Q: What does DFT (LDA) give for tetragonal Cr-Al compound CrAl3 (I4/mmm) (under uniaxial strain of -2% in the [001] direction) (remark: not the ground state)?
A: The volume is 14 Å³ per atom.

Task: estimate the PET-OMAD-S (machine-learned potential) result for dolomite CaMgC2O6 (R-3) (-0.8% uniaxial strain along [11-20]).
Answer: volume 11 Å³ per atom
Measurements on unstrained CaMgC2O6 (R-3) find a volume of 10.72 Å³/atom (diffraction).

Q: What does DFT-r2SCAN give for Pb2CdSnTe4 (R3m) (-1.5% uniaxial strain along [0001])?
A: The volume is 32 Å³ per atom.

Q: What does PET-OMAD-S (machine-learned potential) give for cubic Hf-W-Mn compound HfWMn4 (F-43m) (under uniaxial strain of +4.5% in the [111] direction)?
A: The volume is 13 Å³ per atom.

Q: What does vdW-DF2 give for rhombohedral Pd-Sn compound Pd3Sn4 (R-3m)?
A: The volume is 25 Å³ per atom.

Task: estimate the PET-OMat-S (machine-learned potential) result for Co4NiAl3 (P4mm).
Answer: volume 12 Å³ per atom

Q: What does PET-OMAD-S (machine-learned potential) give for orthorhombic Sr3PtAl2InPb2 (Amm2)?
A: The volume is 26 Å³ per atom.

Q: What does DFT-PBEsol give for orthorhombic UVC2 (uranium vanadium carbide) (Pnma) (under uniaxial strain of +0.75% in the [001] direction)?
A: The volume is 12 Å³ per atom.

Task: estimate the DFT-r2SCAN result for orthorhombic ordered Ge1.5Si1.5C (Pmm2) (under uniaxial strain of -3.6% in the [001] direction).
Answer: volume 16 Å³ per atom

Task: estimate the DFT-r2SCAN result for tetragonal Ti-Mo-Al compound Ti5Mo4Al (P4/mmm).
Answer: volume 16 Å³ per atom

Q: What does DFT-PBEsol give for rhombohedral Co-Pt-Rh compound Co4PtRh3 (R3m) (at 5 GPa)?
A: The volume is 12 Å³ per atom.

Task: estimate the DFT-r2SCAN result for hexagonal La-Ga-Al-Sn compound La2GaAl2Sn (P-6m2) (ordered P-6m2 structure with 62% unlike-atom pairs).
Answer: volume 26 Å³ per atom